Simulation summary

## rhombohedral W$_{4}$C$_{3}$ [R-3m, No. 166]
r²SCAN results
volume: 11.3 Å3/atom

## Pt8PdAl2 [C2/m]
PET-OMat-S (machine-learned potential) results
volume: 15.2 Å3/atom

## orthorhombic HfNb$_{2}$Ge [Cmcm, No. 63]
GGA-PBEsol results
volume: 17.8 Å3/atom

## rhombohedral NiCuAl$_{2}$ [R3m, No. 160]
r²SCAN results
volume: 13.1 Å3/atom

## tetragonal SrPd$_{4}$Si$_{2}$ [P4$_{2}$/mnm, No. 136]
GGA-PBEsol results
volume: 16.6 Å3/atom

## tetragonal Mg$_{3}$Y$_{4}$Ag [P4/mmm, No. 123]
GGA-PBEsol results
volume: 25.5 Å3/atom

## La2NiGa6 [Fm-3m]
GGA-PBEsol results
volume: 19.1 Å3/atom

## tetragonal La$_{4}$In$_{2}$O [I4/mmm, No. 139]
MACE-MPA-0 (machine-learned potential) results
volume: 29.5 Å3/atom

## Fe2Pd2NiPt5 [P1]
GGA-PBEsol results
volume: 13.9 Å3/atom

## monoclinic Sb$_{2}$Se$_{2}$S [Cm, No. 8]
rev-vdW-DF2 results
volume: 26.2 Å3/atom

## CoGaGe [P4/nmm]
GGA-PBEsol results
volume: 14.0 Å3/atom

## Ba2Pt2Ga2SnPbGe2 [C2]
r²SCAN results
volume: 23.9 Å3/atom

## cubic ordered Mg$_{0.25}$Hg$_{0.75}$S [P-43m, No. 215]
HSE06 results
volume: 25.2 Å3/atom

## LiLuS2 [I41/amd]
LDA results
volume: 18.2 Å3/atom

## YLu3W4N12 [C2]
HSE06 results
volume: 15.2 Å3/atom

## orthorhombic BaCa$_{2}$Sn [Cmcm, No. 63]
r²SCAN results
volume: 40.0 Å3/atom

## Sr4SnSiO8 [F222]
r²SCAN results
volume: 16.5 Å3/atom

## rhombohedral KScS$_{2}$ [R-3m, No. 166]
PET-OMAD-S+D3(BJ) (machine-learned potential) results
volume: 21.3 Å3/atom
measured: volume 22.76 Å³/atom (292 K, diffraction)

## rhombohedral Ba$_{2}$NiGe [R3m, No. 160]
PET-OMat-S (machine-learned potential) results
volume: 37.2 Å3/atom

## vacancy-ordered double perovskite Cs$_{2}$ZrCl$_{6}$
HSE06 results
volume: 33.7 Å3/atom
measured: volume 31.50 Å³/atom (diffraction)

## rhombohedral ordered Zr$_{0.75}$Ti$_{0.25}$Te$_{2}$ [R-3m, No. 166]
r2SCAN+D3(BJ) results
volume: 31.0 Å3/atom

## orthorhombic Sr$_{4}$Pd$_{3}$Au$_{5}$Sn$_{2}$Ge$_{6}$ [Fmm2, No. 42]
PET-OMAD-S (machine-learned potential) results
volume: 21.2 Å3/atom

## Zr2CrTi2Mn [Cmcm]
PET-OMat-S (machine-learned potential) results
volume: 16.7 Å3/atom

## cubic LiZrRhSn [F-43m, No. 216]
r²SCAN results
volume: 16.7 Å3/atom